DFT results

formula, symmetry, case, method, remark, result, experiment
monoclinic zirconia, "P2_1/c, no. 14", -, GGA-PBEsol, -, average volume per atom 12 Å³ per atom, volume = 11.74 Å³/atom (diffraction)
cubic sodium bismuthide, -, "(110) face, 16.1 Å film", HSE, doubtful: the gap is so narrow that the bands may be crossed or inverted, calculated lowest direct band-gap energy E_dir 0.136 eV, "Na3Bi (P63/mmc): band gap = 0.36 eV (film, 1 layer, 5 K, scanning tunnelling spectroscopy)"
ZrSiC2, "P6_3mc, no. 186", "(10-10) face, 11.4 Å film", GGA-PBEsol, -, surface energy per unit area 1.2 J/m², -
B2 RuAl, Pm-3m, "(110) surface, 8.5 Å film", LDA, -, DOS near E_F (about ±0.2 eV) 0.879 states/eV per atom, -